Experiment gives Np1 Pd3 (Pm-3m) a volume of 16.84 Å³/atom (diffraction). We ran optPBE-vdW on Np1 Pd3 (P63/mmc) and found that its volume is 18.1 Å³/atom.

As measured, unstrained TaN (P-6m2) has a volume of 10.78 Å³/atom (diffraction). We ran DFT (PBEsol) on θ-TaN (P-6m2) (-3.6% biaxial strain in the (10-10) plane) and found that its volume is 10.1 Å³/atom.

We ran HSE12s on Pu2O2S (P-3m1) and found that its largest spin moment on one atom is 4.425 μB.

When C14H24Ge2 (C2/m) is calculated with DFT-LDA, the theoretical smallest direct gap is 4.325 eV.

We ran HSE06 hybrid DFT on Mg8SeTe7 (Pmm2) and found that its theoretical band gap is 3.05 eV.

When Al2 B2 Fe1 (P4/mbm) is calculated with MGGAC, the net magnetic moment is 0.06 μB/atom.

When Rh3Ag2 (R-3m) (on the lattice of Rh3Pd2) is calculated with DFT (PBEsol), the density of states within about 0.2 eV of the Fermi level is 1.057 states/eV per atom.

When Al7 As3 P4 (R3m) is calculated with SevenNet-l3i5 (machine-learned potential), the formation energy is -0.58 eV/atom.

When Ba1 Mg1 Si1 (P63/mmc) is calculated with DFT (PBEsol) (remark: without LO-TO splitting), the highest zone-center phonon frequency is 301 cm-1.

When Mo4 Ta1 Ti1 (Cmmm) is calculated with rMS-RPBEl (remark: doubtful: it includes the strain energy of another functional's geometry), the formation energy is -0.17 eV/atom.

We ran r²SCAN+rVV10 on Sn3Cl4Br2 (P-3m1) and found that its formation energy is -1.07 eV/atom.

We ran r2SCAN meta-GGA on H3GaNF3 (Aem2) (+0.75% biaxial strain in the (010) plane) and found that its energy relative to the unstrained cell is 0.074 meV/atom and its mean in-plane stress, positive in tension is 0.644 GPa.

We ran mBEEF on PtNi5Si6 (Pmm2) and found that its density of states within about 0.4 eV of the Fermi level is 0.254 states/eV per atom.

When Al7 P4 Sb3 (R3) (-3% biaxial strain in the (11-20) plane, other dimensions held) is calculated with SG4, the hole mass (harmonic mean over directions) is 0.327 m_e.

We ran r2SCAN meta-GGA on ordered Ag3OCl0.5Br0.5 (Cmmm) (remark: doubtful) and found that its volume is 18.2 Å³/atom.

We ran SOGGA11 on tetragonal CaTiO3 (I4/mcm) (-0.75% uniaxial strain along [110]) (remark: doubtful) and found that its mean electron effective mass is 0.85 m_e.